DFT results

HSE06 run on Gd2Mo3O12 (C2/c, No. 15) finished: calculated band gap = 4.70 eV
r2SCAN run on Fe3IrCd (Cmcm) finished: calculated band gap = 0.00 eV
DD-r²SCANH run on Al3VO7 (C2, No. 5) finished: calculated band gap = 5.86 eV
HSE06 run on CdAuS2 (P-1, No. 2) finished: calculated band gap = 1.10 eV
r2SCAN run on Sr2Ca3O5 (C2/m) finished: calculated band gap = 3.98 eV
r²SCAN+rVV10 run on MgGaAt5 (C2/m, No. 12) finished: calculated band gap = 1.70 eV
HSE06 run on Ti4Fe3Cu (Im-3m, No. 229) finished: calculated band gap = 0.00 eV
r2SCAN run on Y3NiHfN5 (P-1) finished: calculated band gap = 0.49 eV
HSE06 run on AuInTe2 (P4_2/mbc, No. 135) finished: calculated band gap = 0.26 eV
r2SCAN run on Ta5N3 (P31m, No. 157) finished: calculated band gap = 0.00 eV
HSE06 run on CaBi2SnO8 (P2) finished: calculated band gap = 1.60 eV
r²SCAN+rVV10 run on LaRuF7 (P2_1/c, No. 14) finished: calculated band gap = 0.66 eV
r²SCAN+U run on Mn3InF9 (Cm, No. 8) finished: calculated band gap = 2.82 eV
r2SCAN run on BIBO (BiB3O6) finished: calculated band gap = 4.42 eV; vs measured: band gap = 4.55 eV (single crystal)
HSE06 run on Tl2RaGeTe4 (P2_1/c, No. 14) finished: calculated band gap = 1.58 eV
HSE06 run on Ba2(VO)3(PF6)F12 (R32, No. 155), no spin finished: calculated band gap = 5.85 eV
HSE06 run on Cs3Ba2Be3F13 (P6_3/m, No. 176) finished: calculated band gap = 7.75 eV
evGW0 run on w-AlN finished: calculated band gap = 6.61 eV; vs measured: band gap = 6.2 eV (wurtzite, 300 K, direct)
r2SCAN run on W3Al8 (C2/m, No. 12) finished: calculated band gap = 0.00 eV
HSE06 run on CsClO4 (I-4, No. 82) finished: calculated band gap = 7.59 eV
r2SCAN run on Ag2SiO3(O2) (I4_1/a, No. 88) finished: calculated band gap = 0.49 eV
HSE06 run on RbCuHfS3 (Cmcm, No. 63) finished: calculated band gap = 1.66 eV; vs measured: band gap = 1.7 eV (powder, diffuse reflectance)
HSE06 run on Sr2Sn (Pnma, No. 62) finished: calculated band gap = 0.59 eV
r2SCAN run on BaC2 (I4/mcm) finished: calculated band gap = 2.27 eV
r2SCAN run on GaNbWO6 (P-42_1m, No. 113) finished: calculated band gap = 0.89 eV
HSE06 run on TcTe2O6 (P-42_1m, No. 113) finished: calculated band gap = 2.51 eV
HSE06 run on La2SbTe2 (Ibam, No. 72) finished: calculated band gap = 0.00 eV
HSE06 run on Ba6Hf3TaMoTcO18 (P6_3mc, No. 186) finished: calculated band gap = 2.11 eV
HSE06 run on Na2OsNbO6 (P21/c) finished: calculated band gap = 0.73 eV
r²SCAN+rVV10 run on CuNiFeKrS4 (P2_1/c, No. 14) finished: calculated band gap = 0.00 eV
HSE06 run on K8SrCaW4ReO20(AsO4) (P1, No. 1), no spin finished: calculated band gap = 4.01 eV
r²SCAN+U+rVV10 run on ScV2O6 (Cm, No. 8) finished: calculated band gap = 0.67 eV